Calculated properties

DFT-PBEsol predicts that NbP [I41md, no. 109] (-1.6% uniaxial strain parallel to [110]) has a volume of 15.4 Å³ per atom.

PET-MAD-S 1.6 (machine-learned potential) predicts that GeSiCSn [Pmm2, no. 25] has a volume of 18.1 Å³ per atom.

AM05 gives PtNiSi [F-43m, no. 216] (pressure: 5 GPa) a volume of 13.9 Å³ per atom.

MACE-MPA-0 (machine-learned potential) predicts that SrZrFe4 [F-43m] (at 16 GPa) has a volume of 14.3 Å³ per atom.

CHGNet 0.3.0 (machine-learned potential) predicts that BaSrMn2O6 [P-6m2, no. 187] has a volume of 13.7 Å³ per atom.

PW91 predicts that C15 TaV2 [Fd-3m] (+3.6% biaxial strain in the (001) plane) has a volume of 15.6 Å³ per atom. In experiments on unstrained TaV2 (Fd-3m), the volume is 15.29 Å³/atom (diffraction).

PET-MAD-S 1.6 (machine-learned potential) predicts that In2GaN3 [P3m1] has a volume of 14.2 Å³ per atom.

optB88-vdW predicts that ordered RuGe0.25Si0.75 [R3, no. 146] (biaxial ε_∥ = +3.6%, (11-20) plane) has a volume of 14.5 Å³ per atom.

PET-OMat-S (machine-learned potential) gives ordered Si0.5Ge2.5Sb4 [Pm, no. 6] a volume of 31.8 Å³ per atom.

SevenNet-0 (machine-learned potential) predicts that rhombohedral BiFeO3 (biaxial ε_∥ = +2.4%, (0001) plane) has a volume of 13.4 Å³ per atom. Experimentally, unstrained BiFeO3 (R3c) has a volume of 12.36 Å³/atom (296 K, diffraction).

rigid-ion Morse (force field) predicts that MgScAlO4 [R3m, no. 160] (biaxial ε_∥ = +1%, (0001) plane) has a volume of 10.9 Å³ per atom.

DFT (LDA) predicts that ordered Ge0.5Si0.5P [P3m1, no. 156] (pressure: 1 GPa) has a volume of 21.7 Å³ per atom.

DFT-r2SCAN predicts that fluorite-type LuH2 [Fm-3m] (-3% biaxial strain in the (001) plane) has a volume of 10.1 Å³ per atom. Experimentally, unstrained LuH2 (Fm-3m) has a volume of 10.62 Å³/atom (diffraction).

PET-MAD-S 1.6 (machine-learned potential) predicts that wurtzite GaAs [P63mc, no. 186] (-0.75% uniaxial strain parallel to [11-20]) has a volume of 22.7 Å³ per atom. Experiment gives unstrained GaAs (F-43m) a volume of 22.59 Å³/atom (diffraction).

MACE-MPA-0 (machine-learned potential) gives KInOSe [Pmm2, no. 25] a volume of 26.3 Å³ per atom.

r2SCAN+rVV10 gives 1T-TiTe2 [P-3m1] a volume of 27.3 Å³ per atom. When TiTe2 (P-3m1) is measured, the volume is 26.76 Å³/atom (diffraction).

WC gives In2GaP2Sb [P3m1] a volume of 26.9 Å³ per atom.

PET-OMat-S (machine-learned potential) gives BaSeO4 [F-43m, no. 216] (pressure: 10 GPa) a volume of 16.3 Å³ per atom. In the lab, BaSeO4 (Pnma) at ambient pressure shows a volume of 15.63 Å³/atom (293 K, diffraction).

MEAM (force field) gives MnFe2Ni9 [P-3m1] (+0.75% biaxial strain in the (0001) plane) a volume of 11.4 Å³ per atom.

DFT-PBEsol gives Pb2ZrTiO6 [P4mm, no. 99] (biaxial ε_∥ = +0.8%, (001) plane) a volume of 13.5 Å³ per atom.

DFT-PBEsol gives ordered Sc0.5Al0.5N [P-3m1, no. 164] (biaxial ε_∥ = +0.75%, (0001) plane) a volume of 9.9 Å³ per atom.

MACE-MPA-0 (machine-learned potential) predicts that Mn2TiMoO7 [Cm, no. 8] has a volume of 14.4 Å³ per atom.

DFT-PBEsol predicts that CdZnSeTe [P3m1, no. 156] (+1.6% uniaxial strain parallel to [11-20]) has a volume of 28.2 Å³ per atom.

rev-vdW-DF2 predicts that SnSi3C2Ge2 [P3m1, no. 156] has a volume of 16.0 Å³ per atom.

PET-OMAD-S+D3(BJ) (machine-learned potential) gives ordered W0.25Mo0.75S2 [P-6m2, no. 187] a volume of 16.3 Å³ per atom.

GFN1-xTB (tight binding) predicts that CuAu-ordered Ga2AsP [P-4m2] has a volume of 23.2 Å³ per atom.

DFT-r2SCAN gives Hf2Cd [I4/mmm, no. 139] a volume of 21.6 Å³ per atom.

DFT-PBEsol predicts that Sr2TiSnO6 [Pmm2, no. 25] (pressure: 2.5 GPa) has a volume of 12.4 Å³ per atom.

MACE-MPA-0 (machine-learned potential) gives Fe3CoNi8 [P2/m, no. 10] (biaxial ε_∥ = +3%, (010) plane) a volume of 11.5 Å³ per atom.

DFT-PBEsol predicts that ScTa [P4/mmm, no. 123] has a volume of 19.5 Å³ per atom.

GFN1-xTB (tight binding) predicts that Ge2SiC [P3m1] (-1.5% biaxial strain in the (0001) plane) has a volume of 17.8 Å³ per atom.

DFT (LDA) predicts that TiReFeCo [P4mm, no. 99] has a volume of 12.2 Å³ per atom.